First-principles data

vdW-DF3-opt1 gives the V-Cr compound VCr5 (No. 65) an average DOS within approximately ±0.2 eV of the Fermi level of 0.568 states/eV per atom.

r²SCAN predicts that the (101) facet of Ti-Nb-Ga compound TiNb2Ga4 (No. 139) (4.2 Å thick film) has an average DOS within approximately ±0.2 eV of the Fermi level of 0.710 states/eV per atom.

HISS gives the cobalt gallium tin germanide Co3Ga2SnGe (No. 15) an average DOS within approximately ±0.4 eV of the Fermi level of 0.186 states/eV per atom, a spin polarisation in the vicinity of the Fermi level of -5.22 % and a largest on-site spin moment of 1.210 μ_B.

r²SCAN predicts that the (11-20) facet of V2SiN2S2 (No. 187) (6.0 Å thick film) has a conduction band minimum below the vacuum level of 5.55 eV.

GGA-PBEsol predicts that the (11-20) surface of MgScAu2 (P63/mmc) (11.3 Å film) has a surface formation energy of 1.27 J/m2.

r²SCAN0 gives Ir4Sb3AsTe4 (No. 1) a calculated electronic band gap of 2.07 eV.

r²SCAN gives ordered Sc2LiAl0.5Ga1.5 (No. 38) a density of 3.665 g/cm3, an average distance from each atom to its closest neighbor of 2.712 angstrom, a lattice constant a of 4.132 angstrom, a lattice parameter b of 9.689 angstrom, a unit cell dimension c of 9.728 angstrom and an avg. distance from Ga to its 9 NNs of 2.807 angstrom.

GGA-PBEsol predicts that the magnesium zinc nickel fluoride Mg2ZnNiF8 (No. 2) has a net magnetization of 0.17 μB per atom.

GGA-PBEsol gives the (110) facet of cesium telluride Cs2Te3 (No. 36) (20.6 Å thick film) an ionisation energy of 4.06 eV.

PET-OMat-S (machine-learned potential) gives the (010) facet of cesium palladium antimonide Cs2PdSb2 (No. 63) (7.5 Å thick film) a surface formation energy of 0.11 J/m2.

GGA-PBEsol gives a Zr-on-Sn substitution in Ti-Sn compound Ti3Sn (No. 221) (substitution level 1/8) a substitutional energy of 1.46 eV.

GGA-PBEsol predicts that Ti2C (P-62m) has a mean atomic volume of 11.3 Å3/atom.

PET-OMAD-S (machine-learned potential) gives the Ag-Cu-Sn compound AgCuSn (No. 139) a frequency of the lowest Γ-point optical mode (negative values denote imaginary frequencies) of 59.70 1/cm.

Experiment gives La3HfBi5 (P63/mcm) a = 9.751, c = 6.509 Å (293 K, X-ray powder diffraction). r²SCAN gives La3HfBi5 (P63/mcm) a lattice constant a of 9.864 angstrom and a unit cell dimension c of 6.570 angstrom.

HSE predicts that the (010) facet of sodium copper chromium telluride Na2Cu2CrTe4 (No. 12) (4.0 Å thick film) has an average DOS within approximately ±0.2 eV of the Fermi level of 0.250 states/eV per atom, a spin polarisation in the vicinity of the Fermi level of 94.01 % and a largest on-site spin moment of 3.413 μ_B.

HSE gives the neutral Si self-interstitial in lanthanum platinum silicide La3Pt2Si4 (No. 12) (27-atom cell, chemical potentials of the pure elements) (remark: doubtful: it includes the strain energy of another functional's geometry) a formation enthalpy of 1.49 eV.

GGA-PBEsol predicts that a neutral In vacancy defect (site 2 of 3) in ordered InP0.6Sb0.4 (No. 5) (30-atom cell, chemical potentials of the pure elements) has a formation enthalpy of 2.88 eV.

r²SCAN gives an Al-on-In substitution (5-fold site) in In3GeO6 (No. 36) (substitution level 1/12) a lattice constant a of 8.704 angstrom, a lattice parameter b of 10.52 angstrom, a unit cell dimension c of 5.546 angstrom, an average distance from the dopant site to its 5 nearest neighbors of 1.928 angstrom and a ΔV_atom/V_atom of -1.977 %.

MACE-MPA-0 (machine-learned potential) gives the Co-Ni-Al compound CoNi2Al2 (No. 139) a stiffness matrix element C44 of 117.5 GPa, a Voigt-Reuss-Hill Poisson ratio ν_VRH of 0.301, a polycrystalline longitudinal sound velocity of 6.350 km/s, a polycrystalline shear wave velocity of 3.390 km/s and a Debye temperature derived from elastic moduli of 498.2 K.

r²SCAN gives the (110) facet of Sc-Ir-Co-In compound ScIrCoIn (No. 216) (6.7 Å thick film) an average distance from each atom to its closest neighbor of 2.593 angstrom, a slab thickness between the outermost nuclei of 4.948 angstrom and a closest atom–atom distance of 2.451 angstrom.

GGA-PBEsol gives Cs4Pd2TeSe3 (Pm) an incompressibility of 26 GPa.

vdW-DF3-opt2 predicts that the (110) facet of magnesium rhodium cobalt silicide MgRhCoSi (No. 216) (6.2 Å thick film) has an E_vac − EF of 4.45 eV.

r²SCAN predicts that the Nb-Pt-Ag-Pd compound NbPtAg3Pd (No. 6) has a polycrystalline shear wave velocity of 1.803 km/s and a Debye temperature derived from elastic moduli of 238.2 K.

r²SCAN gives a Na-on-vanadium substitution in alpha-V2O5 (substitution level 1/8) (remark: doubtful: it includes the strain energy of another functional's geometry) a substitutional energy of 7.34 eV.

optB88-vdW gives the (001) facet of Ta-Mo compound Ta5Mo2 (No. 12) (14.3 Å thick film) (remark: doubtful: it includes the strain energy of another functional's geometry) a surface formation energy of 3.08 J/m2.

r²SCAN predicts that ordered Cs1.5KLi0.5Bi (No. 166) has a stiffness matrix element C44 of 3.87 GPa, a Voigt-Reuss-Hill Poisson ratio ν_VRH of 0.263, a polycrystalline longitudinal sound velocity of 2.175 km/s, a polycrystalline shear wave velocity of 1.233 km/s and a Debye temperature derived from elastic moduli of 115.5 K.

GGA-PBEsol predicts that a P-on-O substitution (5-fold site) in barium oxide BaO3 (No. 41) (16.7% P-doped) (remark: doubtful) has a calculated widest DOS gap near the Fermi level EF of 0.935 eV.

TM gives the Sc-Ni compound ScNi (No. 221) an average DOS within approximately ±0.2 eV of the Fermi level of 0.674 states/eV per atom and an average Fermi velocity of 5.926 10⁵ m/s.

AM05 gives the Nb-Pt-Rh compound Nb4PtRh11 (No. 139) (remark: doubtful: the average over energy may be far from the value at the Fermi level itself, and can even change the other way) an average DOS within approximately ±0.4 eV of the Fermi level of 0.624 states/eV per atom.

Experiment gives Ni (Fm-3m) a mean surface energy of 1.81 J/m² (solid at melting point). GGA-PBEsol gives the (111) facet of γ-Ni (18.0 Å thick film) a surface formation energy of 2.26 J/m2.

GGA-PBEsol gives the (11-20) facet of Y-Ni-Cu compound YNi2Cu (No. 166) (8.1 Å thick film) a surface formation energy of 1.77 J/m2.

r²SCAN predicts that a (110) film of TiNb (about 14 Å thick, with Zn for the outermost Nb) has an E_vac − EF of 3.69 eV.